Calculated properties

crystal	space group	system	theory	remark	volume per atom [Å^3/atom]	experimental value
La2Na2Si3O10	I4/mmm	(001)-plane biaxial strain: -0.8%	DFT-PBEsol	-	10.6	-
Nb3Sb	Pm-3n	-	PET-OMAD-S (machine-learned potential)	-	18.0	volume = 18.24 Å³/atom (diffraction)
C11b molybdenum digermanide	-	-	DFT-PBEsol	-	14.9	MoGe2 (Pnma): volume = 15.65 Å³/atom (diffraction)
Sr2OI2	Cmmm	-	MACE-MPA-0+D3(BJ) (machine-learned potential)	-	29.4	Sr2OI2 (Ibam): volume = 31.09 Å³/atom (173 K, diffraction)
CuSeO4 (copper selenate)	Cmcm	+0.75% uniaxial deformation along [100]	SevenNet-0 (machine-learned potential)	-	12.7	-
FeNiO2	C2/m	-	SevenNet-l3i5 (machine-learned potential)	doubtful: it relaxed to a cell whose proportions differ from the given one's by over 8%	10.2	-
CoScLiH5	P4/nmm	(001)-plane biaxial strain: -1.5%	PET-OMat-S (machine-learned potential)	-	8.1	-
NbMnP2	P-3m1	external pressure of 4.5 GPa	DFT-PBE	-	14.1	-
TaSiC2	Pm	-	DFT (r2SCAN)	-	12.3	-
V4Nb2N3	C2/m	-	DFT-PBE	-	11.6	-
B2 AuLu	-	(001)-plane biaxial strain: +2%	DFT (r2SCAN)	-	21.9	unstrained AuLu (Pm-3m): volume = 21.35 Å³/atom (diffraction)
B2 ZnTi	Pm-3m	-	DFT-PBE	-	15.6	-